tetragonal rubidium magnesium hydride Rb₃MgH₅ [I4/mcm] | r2SCAN meta-GGA | static dielectric constant ε0 8.4
monoclinic yttrium oxyorthogermanate [C2/c] | r2SCAN meta-GGA | maximum phonon frequency 859 cm⁻¹ | maximum longitudinal phonon frequency at the Gamma point 858 cm⁻¹ | ⟨ωph⟩ 358 cm⁻¹ | first-moment Debye temperature 686 K | widest phononic band gap 89 cm⁻¹ | vibrational energy at 0 K 66.5 meV atom⁻¹
MnIn2O4 [Fd-3m] | r²SCAN+U and HSE06 | static dielectric constant ε0 9.8
orthorhombic Ca1 Ge1 O4 Zn1 [Cmcm], at 600 K | r2SCAN meta-GGA | κph 5.6 W/(m·K) | isotope-pure lattice thermal conductivity (LTC) 5.6 W/(m·K) | κ_lat (grain size 100 nm) 4.5 W/(m·K) | phonon thermal diffusivity Dph 1.9 mm²/s | constant-volume volumetric heat capacity ρc_v 2.99 MJ/(m³ K) | heat-capacity-weighted anharmonic linewidth (% of frequency) 4.2
La3Pd4Si4 [Immm] | r2SCAN meta-GGA | electron-phonon interaction constant λel-ph 0.73 | relative contribution of the three lowest phonon branches to λ 22 % | Tc 4.1 K | anisotropic superconducting transition temperature 4.6 K | McMillan superconducting critical temperature 4.5 K | critical temperature Tc estimated with the Allen–Dynes equation 4.7 K [measured: electron–phonon coupling constant 0.52 (polycrystal, by McMillan's formula, McMillan formula with mu* = 0.13), superconducting temperature 2.15 K]
melilite-type Y₂Be₂GeO₇, at 300 K | r2SCAN meta-GGA | 100 × F_cubic/F_harmonic at classical thermal displacements 15 | 4ph percentage of the scattering rate of heat-carrying modes 5 | coherence contribution to lattice thermal conductivity in percent 10
ZnPtF6 [R-3], electrons | HSE06 + SOC | S at carrier concentration 1e+18 cm⁻³ and T = 600 K -780 μV/K | S at carrier concentration 1e+19 cm⁻³ and T = 600 K -582 μV/K | S at carrier concentration 1e+20 cm⁻³ and T = 600 K -384 μV/K | S at carrier concentration 1e+21 cm⁻³ and T = 600 K -191 μV/K
monoclinic Ca1 O8 P2 V1 [C2/m] | r²SCAN+U and HSE06 | frequency of the strongest IR mode 909 cm⁻¹ | IIR of the strongest band 3498 km/mol | total IR intensity 14220 km/mol | wavenumber of the highest-lying longitudinal polar phonon 1221 cm⁻¹